Compound, Space group, System, Method, Remark, E_vac − E_VBM [eV], lab value
AgCd₂GaTe₄(110) surface, I4̄2m, "AgGaTe₂ termination above Te, from the bulk band edges", HSE06, -, 5.57, -
SrCo₂(PO₄)₂(001) surface, P1̄, "O termination above Co, from the bulk band edges", r2SCAN+U, -, 7.89, -
NaCu(SO4)F, C2/c, "(100) surface, ending in O over O and NaCuSF, from the bulk band edges", HSE06, -, 8.66, -
BaV₄O₉(100) surface, P2/c, "half a plane of Ba termination above O, from the bulk band edges", r2SCAN+U, -, 3.53, -
Bi2NiTiO6, R3, "(11-20) surface, ending in O over O and O, from the bulk band edges", r2SCAN+U, -, 5.95, -
SrAl₂SiO₃N₂(011) surface, P2₁2₁2₁, "O termination above SrO, from the bulk band edges", r2SCAN, -, 5.68, -
Co₂(TeO₃)F₂(011) surface, Pnma, "O termination above Te, from the bulk band edges", r2SCAN+U, -, 6.11, -
AgPdRhO₄(011) surface, Imma, "half a plane of Pd termination above Ag, from the bulk band edges", HSE06, -, 5.15, -
high-pressure clinoenstatite (MgSiO₃), -, "(010) surface plane, MgO₂ termination above MgSi₂O₂, from the bulk band edges", r2SCAN, -, 7.37, -
SrCuSeF(100) surface, P4/nmm, "SrCuSeF termination above SrCuSeF, from the bulk band edges", HSE06, -, 4.11, -
Ba3MgPtO6, R-3c, "(01-12) surface, ending in O over BaMg, from the bulk band edges", HSE06, -, 4.60, -
CuGaTeSe(111̄) surface, Cc, "Cu termination above Se, from the bulk band edges", HSE06, -, 5.26, -
NaCdSb(101) surface, Pnma, "NaSb termination above Na, from the bulk band edges", HSE06, -, 3.69, -
GdOBr(001) surface, P4/nmm, "Br termination above Gd, from the bulk band edges", HSE06, -, 7.83, -
Al2TeS2, I41md, "(110) surface, ending in S over Al, from the bulk band edges", HSE06, -, 6.02, -
DyCuW₂O₈(001) surface, P1̄, "half a plane of Cu termination above O, from the bulk band edges", HSE06, 4f levels left out, 6.93, -
In₂SiS₃(011̄) surface, P1̄, "In termination above InS, from the bulk band edges", r2SCAN+rVV10, -, 4.83, -
Na2TeO3, P21/c, "(100) surface, ending in O over Na2TeO, from the bulk band edges", HSE06, -, 5.31, -
Bi2O2Se, C2/c, "(110) surface, ending in Se over Bi, from the bulk band edges", HSE06, -, 5.34, "Bi2O2Se (I4/mmm): ionisation energy = 5.1 eV (n-type, valence band level)"
ordered Ba₀.₇₅Sr₀.₂₅F₂(112) surface, I4/mmm, "F termination above 3 F, from the bulk band edges", HSE06, -, 8.91, -
Mg₃VO₄(010) surface, Cmmm, "Mg₂O₂ termination above MgVO₂, from the bulk band edges", r2SCAN+U, -, 2.45, -
double perovskite LiLa₂SbO₆(010) surface, -, "O termination above O, from the bulk band edges", r2SCAN, -, 6.65, -
SrTiO₃(011) surface, Imma, "SrO (out of SrO₂) termination above O, from the bulk band edges", r2SCAN, -, 5.09, "SrTiO3 (cubic perovskite, Pm-3m): ionisation energy = 7.5 eV ((001) face, photoelectron spectroscopy)"
vacancy-ordered double perovskite Rb₂TeI₆(100) surface, P4/mnc, "I termination above I and Rb₂TeI₂, from the bulk band edges", r2SCAN+rVV10, -, 6.17, -